First-principles data

formula	symmetry	method	result	observed
Ga2SiN3	Imm2	r2SCAN	formation energy from the elements -0.79 eV per atom	-
strontium vanadate fluorapatite (SVAP)	-	HSE06	volume per atom 15.4 A^3/atom	-
La6 Pb1 Rb2 Sn1 Te6	Fm-3m, No. 225	r²SCAN+rVV10	computed band-gap energy 0.00 eV	-
Nb6Mn6BeSi5	P-62m	r2SCAN	ρ 6.67 g/cm³; formation energy with respect to competing phases 13 meV/atom; cohesive energy of the solid 5.27 eV per atom; N(EF) 0.30 per eV per atom	-
Mg2O(CN2)	C2/m	r²SCAN+rVV10	formation energy from the elements -1.45 eV per atom	-
Al1 B4 Be1 Mn4	Pmmm, No. 47	r2SCAN	volume per atom 9.0 A^3/atom	-
ferrous sulfide (FeS)	P4_2/mnm, No. 136	r²SCAN+rVV10	magnetic moment per atom 0.00 Bohr magnetons per atom	-
Ge3 Ir4	I-43d, No. 220	r2SCAN	ρ 13.96 g/cm³; formation energy with respect to competing phases 485 meV/atom; cohesive energy of the solid 5.54 eV per atom; N(EF) 0.70 per eV per atom	-
half-Heusler TiIrSb	-	r2SCAN	formation energy from the elements -0.94 eV per atom	-
Y2O3	R-3c	r2SCAN	volume per atom 14.6 A^3/atom	Y2O3 (Ia-3): volume 15.07 Å³/atom (298 K, diffraction)
Al1 In1 Mn1 O6 Sc1	P3m1, No. 156	r2SCAN	E(trial's own order) − E(lowest order found, collinear or not) 12.8 meV per magnetic atom; noncollinear stabilization energy with the crystal structure held fixed 13.4 meV per magnetic atom; angle between the closest noncollinear magnetic moments 120 deg; energy gain of noncollinear order over the lowest collinear state 12.8 meV per magnetic atom; energy lowering from the most stable planar or collinear to a non-coplanar spin structure 0.0 meV per magnetic atom; μ₀M (noncollinearity allowed) 0.00 T	-
Cu2 V1 Zn1	P4/mmm, No. 123	r2SCAN	magnetic moment per atom 0.00 Bohr magnetons per atom	-
Be1 Nb4 Si1(110)	P4/mcc, No. 124	r2SCAN	specific surface energy 2.83 J/m2	-
Fe1 La1 O5 Sn1	P2_1, No. 4	r²SCAN+U+rVV10	magnetic moment per atom 0.00 Bohr magnetons per atom	-
Ge3 Si1	Pmna, No. 53	r2SCAN	ρ 4.62 g/cm³; formation energy with respect to competing phases 7 meV/atom; cohesive energy of the solid 4.07 eV per atom	-
Ge1 O4 Sn1	P2/c, No. 13	r²SCAN+rVV10	computed band-gap energy 2.33 eV	-
Na1 O8 V4	P4_1, No. 76	r²SCAN+U	maximum local magnetic moment 1.41 μB; saturation magnetisation μ_0M_s 0.40 T; ferromagnetic stabilization energy relative to the lowest competing magnetic order 5 meV per magnetic atom	-
HfSbSiSe6	Cm	r²SCAN+rVV10	magnetic moment per atom 0.00 Bohr magnetons per atom	-
Hg1 Na1 P1	P6_3/mmc, No. 194	r2SCAN	B0 38 GPa	-
Na4 O5 Ru1	C2, No. 5	r2SCAN	formation energy from the elements -1.51 eV per atom	-
V3Mn3RuGa	R-3m	r2SCAN	G 79 GPa; Young's modulus 194 GPa	-
Sn3O5	Pbca	r²SCAN+rVV10	computed smallest direct band-gap energy Eg,dir 1.31 eV	-
Ba3 O1 Si1	Pnma, No. 62	DD-r²SCANH with spin-orbit coupling	computed band-gap energy 0.67 eV	band gap 0.62 eV (orthorhombic inverse perovskite, ceramic, 300 K, diffuse reflectance)
Gd3Y13O23	P1	r2SCAN	volume per atom 15.5 A^3/atom	-